{"formula": "Ba2MgZn3Ga4", "sg": "C222", "case": "gold atom occupying a zinc lattice site (5-fold site), on 1 of 9 sublattice sites", "xc": "GGA-PBEsol", "ΔE_sub [eV]": -0.67}
{"formula": "V2MoCr", "sg": "P4/mmm", "case": "neutral vanadium-site vacancy, 32-atom supercell, elemental reference states", "xc": "r2SCAN meta-GGA", "E_f [eV]": 3.69}
{"formula": "corundum (Al2O3)", "xc": "r2SCAN meta-GGA", "unit cell dimension a [Å]": 4.756, "c-axis lattice parameter [Å]": 12.99, "measured": "a = 4.759 Å (α (corundum))"}
{"formula": "Cs2NiBr5(100) surface", "sg": "I4mm", "case": "slab thickness = 7.5 Å", "xc": "r2SCAN meta-GGA", "largest local spin magnetic moment μ_spin [Bohr magnetons]": 0.897}
{"formula": "Ba3RuFe2O9", "sg": "P-3m1", "case": "neutral oxygen-site vacancy (next to 1 Fe and 1 Ru), 30-atom host supercell", "xc": "r2SCAN meta-GGA", "DOS within ~0.4 eV of EF [states/eV per atom]": 0.201, "spin polarisation near the Fermi level [%]": -3.06, "total spin moment ms of the cell [Bohr magnetons]": 25.08, "largest local spin magnetic moment μ_spin [Bohr magnetons]": 3.909}
{"formula": "CaAlSiO4F", "sg": "C2/c", "xc": "SevenNet-l3i5 (machine-learned potential)", "atomic volume [A^3/atom]": 11.1, "measured": "volume 10.75 Å³/atom (diffraction)"}
{"formula": "InAl4PAs4", "sg": "Imm2", "case": "neutral hydrogen at an interstitial site, 50-atom host supercell", "xc": "HSE06 hybrid DFT", "calculated maximum gap around the Fermi energy [eV]": 1.824, "calculated highest occupied to lowest unoccupied eigenvalue gap [eV]": 0.000}
{"formula": "Ti3Nb2C4", "sg": "C2/m", "case": "silicon atom occupying a carbon lattice site (next to 1 Nb and 5 Ti), on 1 of 12 sublattice sites", "xc": "r2SCAN meta-GGA", "ΔE_sub [eV]": 3.36}